Computed values

ordered SnS0.2Se0.4Te0.4 [R3m, No. 160] was studied in HSE06 hybrid DFT, where its cell volume per atom equals 29.1 Å3/atom. Within OFR2, Au2MoPd2 [P-3m1, No. 164] is found to have a cell volume per atom of 15.8 Å3/atom. C6CaMgN6O6Sr [R3, No. 146] was studied in optB88-vdW, where its cell volume per atom equals 10.3 Å3/atom. Within r2SCAN meta-GGA, MgSnO3 (magnesium metastannate) [Cmcm, No. 63] is found to have a cell volume per atom of 10.8 Å3/atom. Cd2Zn2Se3Te [Pm] was studied in PET-OMAD-S (machine-learned potential), where its cell volume per atom equals 26.6 Å3/atom. chalcopyrite silver gallium disulfide (+3% biaxial strain parallel to (110)) was studied in DFT (PBEsol), where its cell volume per atom equals 21.7 Å3/atom. In experiments on unstrained AgGaS2 (I-42d), the volume is 21.30 Å³/atom (diffraction). Within PET-OMAD-S (machine-learned potential), Mg2Sb2Sr [I4/mmm, No. 139] is found to have a cell volume per atom of 28.3 Å3/atom. In experiments on Mg2Sb2Sr (P-3m1), the volume is 29.96 Å³/atom (diffraction). Within r2SCAN meta-GGA, ordered Ta0.5Nb0.5Bi [Pmm2, No. 25] is found to have a cell volume per atom of 22.9 Å3/atom.